Computed values

When cesium hexafluoromanganate(IV) (Fm3̄m, #225) is calculated with HSE06, the maximum atom-resolved spin moment is 2.879 μB.
When Ga substituting for Fe in Sr2RuFeO6 (Fm-3m) (1 in 4) is calculated with PBE (remark: not the ground state), the maximum atom-resolved spin moment is 3.549 μB.
When V_Fe⁰ in L21 FeCo₂Ge (32-atom cell) is calculated with PBEsol, the maximum atom-resolved spin moment is 2.828 μB.
When chromium(III) oxychloride (Pmmn, #59) is calculated with LDA+U, the maximum atom-resolved spin moment is 2.947 μB.
When the (0001) surface of hexagonal Gd2O3 (P-3m1) (17.5 Å film) is calculated with PBE, the maximum atom-resolved spin moment is 6.884 μB.
We ran r²SCAN on Sb₂MnFeO₆ (R3, #146) (remark: not the ground state) and found that its maximum atom-resolved spin moment is 3.809 μB.
We ran PBE on manganochromite (manganese chromite) and found that its maximum atom-resolved spin moment is 4.252 μB.
We ran r²SCAN on a (110)-oriented surface of rock salt europium(II) oxide (7.0 Å film) and found that its maximum atom-resolved spin moment is 6.609 μB.
We ran HSE06 on nickel(II) tungstate (P2/c, #13) and found that its maximum atom-resolved spin moment is 1.710 μB. Measurements on it find an ordered moment of 2.25 μB (for Ni, by neutron diffraction, on a single crystal).
When Sb_Se in zirconium diselenide (P3̄m1, #164) (under +0.75% of biaxial strain in the (0001) plane, 1 in 18) is calculated with HSE06, the maximum atom-resolved spin moment is 0.104 μB.
We ran r²SCAN on gadolinium scandate (P3̄m1, #164) and found that its maximum atom-resolved spin moment is 6.811 μB.
When B2 CoFe (Pm3̄m, #221) is calculated with PBE, the maximum atom-resolved spin moment is 2.837 μB. In experiments on it, the ordered moment is 3 μB (B2, for Fe, ordered alloy, approximate value, polarised neutron diffraction).
When a (110) film of BeFeNiSi (about 8 Å thick, with Zn for the outermost Be) is calculated with PBE (remark: doubtful), the maximum atom-resolved spin moment is 1.075 μB.
When V_Li⁰ (6-fold site) in Li₄NI (R3̄m, #166) (24-atom cell) is calculated with PBEsol, the maximum atom-resolved spin moment is 0.153 μB.
When an isolated sheet of chromium trichloride is calculated with PBE, the maximum atom-resolved spin moment is 2.840 μB.
We ran PBEsol on a (110)-oriented surface of L10 NiFe (7.1 Å film) and found that its maximum atom-resolved spin moment is 2.969 μB.
We ran rev-vdW-DF2 on Cr₂Se₂Te (R3m, #160) and found that its maximum atom-resolved spin moment is 3.015 μB.
When BaFeF4 (Cmc21) is calculated with PBEsol, the maximum atom-resolved spin moment is 3.541 μB. As measured, it has an ordered moment of 4.1 μB (for Fe, 4.2 K).
We ran r²SCAN+rVV10 on chromium silicon telluride (R3̄, #148) and found that its maximum atom-resolved spin moment is 3.200 μB. As measured, it has an ordered moment of 2.8 μB (rhombohedral van der Waals layered, single crystal, for Cr, 2 K, isothermal magnetization).
We ran r²SCAN on Mn3AlC (Pm-3m) and found that its maximum atom-resolved spin moment is 3.253 μB. In the lab, Mn3AlC (Pm-3m) shows an ordered moment of 1.25 μB (perovskite type, for Mn).
When Sr₂SbVO₆ (Fm3̄m, #225) is calculated with r²SCAN, the maximum atom-resolved spin moment is 1.847 μB.
When a (010)-oriented surface of chromium tantalate (Cmmm, #65) (9.8 Å film) is calculated with PBEsol (remark: doubtful: differences from other cells or methods may come from unequal k-meshes, smearings or other settings), the maximum atom-resolved spin moment is 2.312 μB.
When Mg7Ge7CN13 (R3) is calculated with r²SCAN, the maximum atom-resolved spin moment is 0.273 μB.
When MnBi₂Se₂Te₂ (P1, #1) is calculated with PBE+D3(BJ), the maximum atom-resolved spin moment is 4.147 μB.
When La₃FeO₆ (R3, #146) is calculated with r²SCAN, the maximum atom-resolved spin moment is 3.938 μB.
When manganese molybdate (P2/c, #13) is calculated with LDA (remark: not the ground state), the maximum atom-resolved spin moment is 2.060 μB.
We ran r²SCAN+rVV10 on the (110) surface of NaFeF3 (Cmcm) (12.1 Å film) (remark: doubtful: differences from other cells or methods may come from unequal k-meshes, smearings or other settings) and found that its maximum atom-resolved spin moment is 3.473 μB.
When siderite (ferrous carbonate) is calculated with PBE, the maximum atom-resolved spin moment is 3.595 μB. Experiment gives it an ordered moment of 5 μB (calcite type, for Fe, neutron diffraction).
We ran PBE on CeRu₂Si₂ (I4/mmm, #139) and found that its maximum atom-resolved spin moment is 0.441 μB.
We ran LDA on V_H⁰ (site 1 of 2) in H₂Mg₂SiO₅ (Cm, #8) (40-atom cell) (remark: doubtful: a label or description may not fit the structure that was computed) and found that its maximum atom-resolved spin moment is 0.249 μB.
We ran PBEsol on the neutral vanadium self-interstitial in K2NiF4-type Sr₂VO₄ (35-atom cell) (remark: doubtful) and found that its maximum atom-resolved spin moment is 1.354 μB.
When alpha-titanium tribromide is calculated with HSE03, the maximum atom-resolved spin moment is 0.857 μB.